Calculated properties

Compound & Space group & Case & Theory & Remark & Result & observed \\
\hline
CdCs2O6Se2 & R-3m, No. 166 & (10-10) plane strained biaxially by -1.5% & DFT-LDA & - & volume 17.2 Å³ per atom & unstrained CdCs2O6Se2 (R-3m): volume = 18.52 Å³/atom (298 K, diffraction) \\
AgAuIn2O4 & P-6m2 & - & GGA-PBEsol & - & calculated band gap 0.00 eV & - \\
Co2CuNi & Cm, No. 8 & - & BLYP & - & density of states within about 0.2 eV of the Fermi level 1.069 states/eV per atom; mean Fermi velocity 2.565 10⁵ m/s; spin polarisation near the Fermi level -70.09 %; largest spin moment on one atom 1.593 μB & - \\
Cs2PdCl4 & P4/mmm & on the lattice of Tl2PdCl4 & GGA-PBE & without LO-TO splitting & highest zone-center phonon 313 cm⁻¹ & - \\
MoAsBr & R3m & at 2 GPa & PBE+D3(BJ) & - & change in volume -3.268 % & - \\
B1 MgSe & - & - & DFT-LDA & - & volume 19.7 Å³ per atom & - \\
As3GaIn5P3 & P3m1, No. 156 & - & PBEsol+D3(BJ) & - & formation energy -0.15 eV per atom & - \\
Al3Ni & Pm-3m, No. 221 & - & GGA-PBE & - & lattice constant a 3.845 Å; density 4.080 g/cm³; mean distance to the nearest neighbour 2.719 Å & Al3Ni (ε, Pnma): density = 3.95 g/cm³ \\
Ge2PbSi & R3m, No. 160 & - & GGA-PBEsol & - & formation energy 0.23 eV per atom & - \\
NbO4Ru & Cmmm, No. 65 & - & PET-OMat-S (machine-learned potential) & - & shear modulus (Hill average) 78.18 GPa; Young's modulus (Hill average) 209.2 GPa; Poisson's ratio (Hill average) 0.338; longitudinal speed of sound in a polycrystal 7.190 km/s; transverse speed of sound in a polycrystal 3.556 km/s; elastic Debye temperature 525.8 K & - \\
B2CoPt & Pmn21, No. 31 & - & GGA-PBEsol & doubtful: it includes the strain energy of another functional's geometry & formation energy -0.24 eV per atom & - \\
Rh2Ru3 & C2/m, No. 12 & +4.5% shear, axes [001] and [010] & GGA-PBE & - & mean distance to the nearest neighbour 2.621 Å; shortest distance from Ru to its first shell of neighbours 2.592 Å; longest distance from Ru to its first shell of neighbours 2.815 Å & - \\
ZrS2 & Fm-3m & - & TPSS & doubtful & density of states within about 0.2 eV of the Fermi level 0.108 states/eV per atom & - \\
Co3GeNiSi3 & Pm, No. 6 & - & GGA-PBEsol & - & volume 11.8 Å³ per atom & - \\
C2TiV & P4/mmm, No. 123 & - & GGA-PBE & - & density of states within about 0.2 eV of the Fermi level 0.415 states/eV per atom; mean Fermi velocity 4.432 10⁵ m/s & - \\
O2Ti & Pnma, No. 62 & +2.25% shear, axes [100] and [001] & GGA-PBE & - & energy relative to the unstrained cell 0.534 meV/atom; shear stress 0.525 GPa & - \\
Si5Sn & P3m1, No. 156 & same cell size and shape as GeSi5 & GGA-PBEsol & - & density of states within about 0.2 eV of the Fermi level 0.116 states/eV per atom; shear modulus (Hill average) 41.75 GPa; Young's modulus (Hill average) 111.1 GPa; elastic constant C11 164.6 GPa; elastic constant C12 90.90 GPa; elastic constant C13 69.40 GPa & - \\
PtSiV & F-43m, No. 216 & - & MACE-MPA-0 (machine-learned potential) & - & longitudinal speed of sound in a polycrystal 5.099 km/s; transverse speed of sound in a polycrystal 2.103 km/s; elastic Debye temperature 280.4 K & - \\
ordered Sn0.25Ge0.625Si0.125 & P3m1, No. 156 & - & GGA-PBEsol & - & volume 25.3 Å³ per atom & - \\
FeMnO8Ti4 & F-43m, No. 216 & - & r2SCAN meta-GGA & doubtful & magnetic moment 0.36 μB per atom & - \\
O6Pb2SnTa & P4/mmm, No. 123 & - & MACE-MPA-0 (machine-learned potential) & - & volume 14.3 Å³ per atom & - \\
CHf5N4 & I4/m, No. 87 & - & GGA-PBE & - & density of states at the Fermi level 0.248 states/eV per atom & - \\
Ge2SeTe & R-3m & - & PET-OMat-S (machine-learned potential) & - & volume 24.9 Å³ per atom & - \\
ordered Sn0.375Si0.625 & R3m, No. 160 & - & GFN1-xTB (tight binding) & - & volume 25.8 Å³ per atom & - \\